DFT results

C₁₀H₅ClF₂P₂OS (P-1); PBE0-1/3; calculated band gap 4.26 eV
chalcopyrite-type zinc tin antimonide, +2.4% strain along [110], no Poisson relaxation; GGA-PBEsol; calculated band gap 0.00 eV [measured: unstrained ZnSnSb2 (chalcopyrite, I-42d): band gap = 0.4 eV (298 K)]
PuIr2Si2 (P4/nmm), +1.5% uniaxial strain along [110]; r²SCAN (remark: not the ground state); calculated band gap 0.00 eV
Zr₄TiAl₃ (Fmmm); PBEsol+DMFT; calculated band gap 0.00 eV
Y₃MnO (P4/mbm); LAK; calculated band gap 0.00 eV
Ru₂VO₆ (P-42₁m); HSEsol; calculated band gap 0.00 eV
Sc2AlGaN4 (Pm), at 10 GPa; B1WC; calculated band gap 2.76 eV
WTaTe₄ (Cmm2); HSE; calculated band gap 0.00 eV
HfNAt (Pmmn); vdW-DF2; calculated band gap 1.28 eV
Sc₂SO₅ (P1), under an applied pressure of 5 GPa; CAM-B3LYP; calculated band gap 8.31 eV
In₂HfBr₂I₄ (C2/m), -3% equibiaxial strain in (100); BEEF-vdW; calculated band gap 1.96 eV
VCo2Sn (Fm-3m); HSE; calculated band gap 0.00 eV
La₆GeTe₃S₂ (C2/m), under uniaxial strain of -1.2% in the [010] direction; HSE12s+SOC; calculated band gap 0.00 eV
Sn₃SeSTe (C2/c); r²SCAN; calculated band gap 0.00 eV
beta-CoGa, +1.5% equibiaxial strain in (111); N12-SX; calculated band gap 0.00 eV
BaPbSc₄O₈ (F-43m); GW (G0W0 from r²SCAN); calculated band gap 4.14 eV
YAgSe₂ (C2/m), +3% equibiaxial strain in (100), other strain components zero; HSE; calculated band gap 2.67 eV
Cu2GeSe2Te (Imm2); r²SCAN-L; calculated band gap 0.00 eV
C18H12N2O2 (C2); HSEsol; calculated band gap 3.66 eV
Sb₇AlN₄P₄ (P3m1); HSE12s (remark: doubtful: the gap is so narrow that the bands may be crossed or inverted); calculated band gap 0.13 eV
YPd₅Al₄ (P4/mmm), under uniaxial strain of -0.75% in the [100] direction; GGA-PBEsol; calculated band gap 0.00 eV
CaInSn₄ (Immm), in the unit cell of SrInSn₄; WC; calculated band gap 0.00 eV
C4H8N2S2 (C2/c); rev-vdW-DF2; calculated band gap 3.40 eV
Ba₂Sr₂Se₃Te (I4/mmm), under an applied pressure of 2 GPa; HSE; calculated band gap 2.54 eV
ZrSnPtSe₆ (P3m1); HSE03; calculated band gap 0.36 eV
copper(I) antimonide (Cu₃Sb) (Pm-3m); HSE; calculated band gap 0.00 eV
neon (Ne) (Fm-3m); mBEEF; calculated band gap 12.25 eV [measured: Ne (Fm-3m): band gap = 21.58 eV (at an unstated temperature, by optical transmission, on a film)]
Fe₆PtPd (Fm-3m), under uniaxial strain of +1.5% in the [001] direction; mBEEF; calculated band gap 0.00 eV
ScGaWO₆ (P-31c); WC; calculated band gap 2.67 eV
Nb₂Re₂S₇Te (Pm), under uniaxial strain of +0.5% in the [010] direction; HLE17; calculated band gap 0.32 eV
EuMg2La (Fm-3m); HSE12; calculated band gap 0.00 eV
C₁₂H₁₂Cl₄AuN₂ (P-1), under an applied pressure of 1.5 GPa; r²SCAN; calculated band gap 0.00 eV